First-principles data

compound & space group & system & theory & result & expt. \\
\hline
ZnKP & P-6m2, no. 187 & mercury atom occupying a zinc lattice site (HgZn), doped with 12.5% mercury & HSE06 & length of lattice vector a 4.119 Å; c 5.155 Å; mean dopant-site bond length (CN = 3) 2.482 Å; ΔV_atom/V_atom 1.789 % & - \\
Zr6TiC7 & R-3m & - & r2SCAN & length of lattice vector a 3.300 Å; c 56.41 Å & - \\
ZnMg5 & Pmmm, no. 47 & - & PBEsol & length of lattice vector a 3.116 Å; lattice parameter b 3.137 Å; c 12.80 Å & - \\
MgCu2O3 & Pmmn & - & r2SCAN & length of lattice vector a 4.014 Å; lattice parameter b 9.363 Å; c 3.183 Å & a = 4, b = 9.35, c = 3.19 Å (diffraction, on the paper's own axes) \\
Mg2SrN2 & P4mm, no. 99 & copper atom occupying a magnesium lattice site (CuMg), doped with 8.33% copper & r2SCAN & length of lattice vector a 3.761 Å; c 5.710 Å; mean dopant-site bond length (CN = 4) 2.253 Å; ΔV_atom/V_atom -0.672 % & - \\
Pd5YMg2 & I4/mmm, no. 139 & indium atom occupying a magnesium lattice site (InMg), 1/8 substitution & r2SCAN & length of lattice vector a 4.203 Å; c 15.01 Å; mean dopant-site bond length (CN = 12) 2.824 Å; ΔV_atom/V_atom 0.756 % & - \\
In2ZnLaMg & I-4m2, no. 119 & silicon atom occupying an indium lattice site (SiIn), 1/10 substitution & r2SCAN & length of lattice vector a 4.508 Å; c 11.93 Å; mean dopant-site bond length (CN = 5) 2.646 Å; ΔV_atom/V_atom -2.050 % & - \\
HfCu2Se2Te & P-1, no. 2 & - & r2SCAN & length of lattice vector a 3.961 Å; lattice parameter b 7.207 Å; c 10.07 Å & - \\
Cu3AsS4 & P-43m, no. 215 & gold atom occupying an arsenic lattice site (AuAs), 1/4 substitution & r2SCAN & length of lattice vector a 5.266 Å; mean dopant-site bond length (CN = 4) 2.421 Å; ΔV_atom/V_atom 0.391 % & - \\
BaCdOS & P63mc & - & HSE06 & length of lattice vector a 4.200 Å; c 12.52 Å; ρ 5.172 g/cm³; mean distance to the closest neighbouring atom 2.347 Å; shortest interatomic distance 2.124 Å & - \\
Al16Co7Ti6 & Fm-3m, no. 225 & molybdenum atom occupying a titanium lattice site (MoTi), 1/6 substitution & PBEsol & length of lattice vector a 11.63 Å; mean dopant-site bond length (CN = 16) 2.912 Å; ΔV_atom/V_atom -0.725 % & - \\
FeB4O7 & Cmcm & Al substituting for B (site 2 of 2), 1 in 16 & r2SCAN & length of lattice vector a 11.01 Å; lattice parameter b 6.573 Å; c 5.216 Å; mean dopant-site bond length (CN = 4) 1.710 Å; ΔV_atom/V_atom 2.522 % & - \\
CdSiP2 & I-42d & N substituting for P, 1 in 16 & r2SCAN & length of lattice vector a 5.658 Å; c 10.27 Å; mean dopant-site bond length (CN = 4) 2.129 Å; ΔV_atom/V_atom -3.338 % & - \\
TaTi3N & Pm-3m, no. 221 & - & r2SCAN & length of lattice vector a 4.163 Å & - \\
Zr7C3N4 & C2/m, no. 12 & - & r2SCAN & length of lattice vector a 5.684 Å; lattice parameter b 3.282 Å; c 18.86 Å & - \\
NbTeI3 & P2/c & - & r2SCAN+D3(BJ) & length of lattice vector a 7.166 Å; lattice parameter b 7.476 Å; c 13.52 Å; ρ 5.574 g/cm³; mean distance to the closest neighbouring atom 2.795 Å; interaxial angle β in the conventional cell 98.50 deg & - \\
HgZn7SeTe7 & Pm & - & r2SCAN & length of lattice vector a 7.478 Å; lattice parameter b 4.315 Å; c 14.20 Å & - \\
In3B2P2As3 & Cm, no. 8 & - & r2SCAN & length of lattice vector a 20.72 Å; lattice parameter b 3.817 Å; c 5.387 Å & - \\
W2S3Te & P3m1, no. 156 & - & r2SCAN+D3(BJ) & length of lattice vector a 3.253 Å; c 25.62 Å & - \\
L12 InNi3 & - & beryllium atom occupying a nickel lattice site (BeNi), 1/24 substitution & r2SCAN & length of lattice vector a 3.693 Å; mean dopant-site bond length (CN = 12) 2.586 Å; ΔV_atom/V_atom -0.466 % & - \\
CrW4VN6 & P3m1, no. 156 & indium atom occupying a chromium lattice site (In_Cr), 1/4 substitution & PBEsol & length of lattice vector a 2.824 Å; c 16.89 Å; ΔV_atom/V_atom 2.922 % & - \\
AlV3 & P4/mmm, no. 123 & titanium atom occupying a vanadium lattice site (Ti_V) (9-fold site), 1/24 substitution & r2SCAN & length of lattice vector a 3.073 Å; c 5.870 Å; mean dopant-site bond length (CN = 9) 2.676 Å; ΔV_atom/V_atom 0.805 % & - \\
Ga4In4SeTe7 & Pm, no. 6 & silicon atom occupying a gallium lattice site (SiGa) (site 2 of 4), 1/8 substitution & r2SCAN+D3(BJ) & length of lattice vector a 7.147 Å; lattice parameter b 4.187 Å; c 17.32 Å; mean dopant-site bond length (CN = 4) 2.635 Å; ΔV_atom/V_atom -0.177 % & - \\
Mo3NbS3Se5 & Cm, no. 8 & bismuth atom occupying a sulfur lattice site (BiS) (next to 2 Mo and 1 Nb), 1/6 substitution & r2SCAN+D3(BJ) & length of lattice vector a 26.81 Å; lattice parameter b 3.297 Å; c 5.658 Å; mean dopant-site bond length (CN = 3) 2.936 Å; ΔV_atom/V_atom 2.436 % & - \\
NbIr3 & Pm-3m & Sn substituting for Ir, 1 in 24 & r2SCAN & length of lattice vector a 3.916 Å; mean dopant-site bond length (CN = 12) 2.830 Å; ΔV_atom/V_atom 1.295 % & - \\
chalcopyrite AlAgS2 & - & lead atom occupying a silver lattice site (PbAg), 1/8 substitution & r2SCAN & length of lattice vector a 5.866 Å; c 10.14 Å; mean dopant-site bond length (CN = 4) 2.824 Å; ΔV_atom/V_atom 2.731 % & - \\
LuWO4Cl & P-1 & F substituting for Cl, 1 in 4 & PBEsol & length of lattice vector a 6.041 Å; lattice parameter b 6.706 Å; c 6.677 Å; mean dopant-site bond length (CN = 2) 2.168 Å; ΔV_atom/V_atom -0.627 % & - \\
hexagonal LiO & - & - & PBEsol & length of lattice vector a 3.125 Å; c 7.559 Å; ρ 2.383 g/cm³; mean distance to the closest neighbouring atom 1.787 Å; mean separation ⟨d⟩ between lithium and its 6 closest neighbors 2.043 Å & a = 3.142, c = 7.65 Å (experimental geometry quoted from Föppl), density 2.3 g/cm³ \\
Ag2MgBa3 & P4/mmm, no. 123 & platinum atom occupying a silver lattice site (PtAg), 1/8 substitution & r2SCAN & length of lattice vector a 4.086 Å; c 12.84 Å; mean dopant-site bond length (CN = 8) 3.399 Å; ΔV_atom/V_atom -2.029 % & - \\
ZnPd2CoSc4 & R-3m, no. 166 & - & r2SCAN & length of lattice vector a 4.603 Å; c 22.66 Å & - \\
Nb6WC2N5 & P1 & - & r2SCAN & length of lattice vector a 2.961 Å; lattice parameter b 6.456 Å; c 8.344 Å & - \\
Mn2ErSi2 & I4/mmm, no. 139 & lanthanum atom occupying an erbium lattice site (LaEr), 1/5 substitution & PBEsol & length of lattice vector a 3.867 Å; c 10.23 Å; mean dopant-site bond length (CN = 16) 3.119 Å; ΔV_atom/V_atom 2.084 % & - \\